First-principles data

We ran PBE on Mn2 Nb1 [P6₃/mmc, no. 194] and found that its lattice constant a is 4.816 Å and its lattice constant c is 7.922 Å. As measured, it has a = 4.88, c = 7.98 Å (C14 Laves, MgZn2-type, 100 K, single crystal XRD). We ran revPBE+D3 on bismuth-I and found that its lattice constant a is 4.513 Å and its lattice constant c is 11.506 Å. Experimentally, it has a = 4.546 Å (rhombohedral). When farringtonite Mg3(PO4)2 [P21/c] is calculated with SCAN, the lattice constant a is 5.067 Å, the lattice constant b is 8.166 Å, the lattice constant c is 8.810 Å and the cell angle β is 120.88 degrees. As measured, Mg3(PO4)2 (P21/c) has a = 5.077, b = 8.231, c = 8.833 Å (monoclinic alpha phase, powder XRD, on the paper's own axes). We ran vdW-DF3-opt2 on α-indium(I) chloride [P2₁3, no. 198] and found that its lattice constant a is 12.242 Å. Experimentally, it has a = 12.37 Å (cubic). We ran PBE0 on cerium tetraboride [P4/mbm, no. 127] and found that its lattice constant a is 7.125 Å and its lattice constant c is 4.024 Å. Experiment gives CeB4 (P4/mbm) a = 7.198, c = 4.085 Å (D1_e (ThB4 type)). We ran revPBE on Cr2AlC MAX phase [P63/mmc] and found that its lattice constant a is 2.863 Å and its lattice constant c is 12.791 Å. Experimentally, it has a = 2.862, c = 12.832 Å (Cr2AlC type). We ran LDA on manganese titanate-I and found that its lattice constant a is 5.008 Å and its lattice constant c is 13.884 Å. When it is measured, a = 5.155, c = 14.18 Å (pyrophanite, ilmenite type, 298 K, X-ray diffraction). We ran PBEsol on Co1 Sn1 Ti1 [F-43m, no. 216] and found that its lattice constant a is 5.872 Å. Experimentally, it has a = 5.997 Å (C1_b half-Heusler, 298 K). When In1 P2 Se6 Tl1 [P-1, no. 2] is calculated with r2SCAN, the lattice constant a is 6.530 Å, the lattice constant b is 7.838 Å, the lattice constant c is 12.259 Å, the cell angle α is 101.48 degrees, the cell angle β is 93.61 degrees and the cell angle γ is 111.84 degrees. We ran r2SCAN+D4 on MnSO4 [Cmcm] and found that its lattice constant a is 5.284 Å, its lattice constant b is 8.012 Å and its lattice constant c is 6.731 Å. Experiment gives it a = 5.267, b = 8.046, c = 6.848 Å (diffraction, on the paper's own axes). When thorium(IV) nitride [R-3m, no. 166] is calculated with vdW-DF-cx, the lattice constant a is 3.867 Å and the lattice constant c is 26.953 Å. In experiments on Th3N4 (R-3m), a = 3.871, c = 27.385 Å (hR7). We ran r2SCANh on silver and found that its lattice constant a is 4.109 Å. Measurements on Ag (Fm-3m) find a = 4.086 Å (fcc, 298 K). We ran BLYP on Mg1 O5 Te2 [Pbcn, no. 60] and found that its lattice constant a is 7.534 Å, its lattice constant b is 10.955 Å and its lattice constant c is 6.150 Å. Experiment gives Mg1 O5 Te2 (Pbcn) a = 7.239, b = 10.658, c = 5.988 Å (295 K, diffraction, on the paper's own axes). We ran B3LYP on titanium dibromide [P-3m1, no. 164] (remark: it relaxed far from the starting structure) and found that its lattice constant a is 3.994 Å and its lattice constant c is 10.397 Å. In experiments on it, a = 3.629, c = 6.492 Å (CdI2 type). We ran HSE06 on Re2Al [I4/mmm] and found that its lattice constant a is 2.986 Å and its lattice constant c is 9.490 Å. Experiment gives it a = 2.98, c = 9.58 Å (powder). When C15 TmPt₂ is calculated with PBE, the lattice constant a is 7.645 Å. As measured, it has a = 7.556 Å (diffraction).